DFT results

Crystal & Symmetry & Case & Method & Remark & Result & measured \\
\hline
orthorhombic GaScYN3 & Imm2 & -3% equibiaxial strain in (001) & MACE-MPA-0+D3(BJ) (machine-learned potential) & - & E(ε) − E(0) 26.86 meV/atom; average of the two in-plane principal stresses (tension taken as positive) -12.80 GPa & - \\
rhombohedral GaInS2 & R3m & - & PBE+D3(BJ) & - & hole conductivity effective mass (directional harmonic mean) 0.308 m_0; arithmetic mean of the Voigt and Reuss shear moduli 18.80 GPa; Hill-averaged Young's modulus 47.18 GPa; C11 89.95 GPa; C12 25.78 GPa & - \\
zincblende AlN & - & (111) biaxial strain, ε∥ = +2%, ε⊥ = 0 & PBEsol & without LO-TO splitting & ω_max(Γ) 626 1/cm & AlN (F-43m): highest zone-centre phonon 646 cm⁻¹ (film, infrared spectroscopic ellipsometry) \\
tetragonal Al4Ba & I4/mmm & - & revPBE & - & D(E) averaged from about 0.2 eV below to about 0.2 eV above EF 0.267 states/eV per atom & - \\
alpha-MoSi2 & - & -0.75% equibiaxial strain in (110) & PBE & - & cell volume per atom 13 Å³ per atom & unstrained MoSi2 (I4/mmm): volume 13.42 Å³/atom (diffraction) \\
orthorhombic AlGa2Sb3 & Imm2 & - & PET-OMat-S (machine-learned potential) & - & bulk modulus 47 GPa & - \\
Y3ScNi4Sb4 & P-43m & - & PBEsol & - & crystal density 7.139 g/cc; mean NN distance 2.670 Å; cell parameter a 6.218 Å; average nearest-neighbor distance at the 4-coordinate Sc site 2.625 Å & - \\
monoclinic ZnCd2MgS4 & Cm & with the lattice vectors of MgCd2ZnSe4 & optB88-vdW & - & hole conductivity effective mass (directional harmonic mean) 0.373 m_0 & - \\
orthorhombic CrB & Cmcm & uniaxial strain ε = -1% along [010] & PET-OMat-S (machine-learned potential) & - & E(ε) − E(0) 1.485 meV/atom; uniaxial tensile stress (negative in compression) -5.600 GPa & - \\
trigonal Cd2HgS2Se & P3m1 & -1.6% equibiaxial strain in (0001) & PBEsol & - & cell volume per atom 26 Å³ per atom & - \\
tetragonal SnTaSr2O6 & P4/mmm & at 5 GPa & PET-OMat-S (machine-learned potential) & - & cell volume per atom 14 Å³ per atom & - \\
orthorhombic Sn2Cu3Co3 & Amm2 & (001) biaxial strain, ε∥ = -4.5%, ε⊥ = 0 & SevenNet-l3i5 (machine-learned potential) & - & E(ε) − E(0) 57.81 meV/atom; average of the two in-plane principal stresses (tension taken as positive) -17.00 GPa & - \\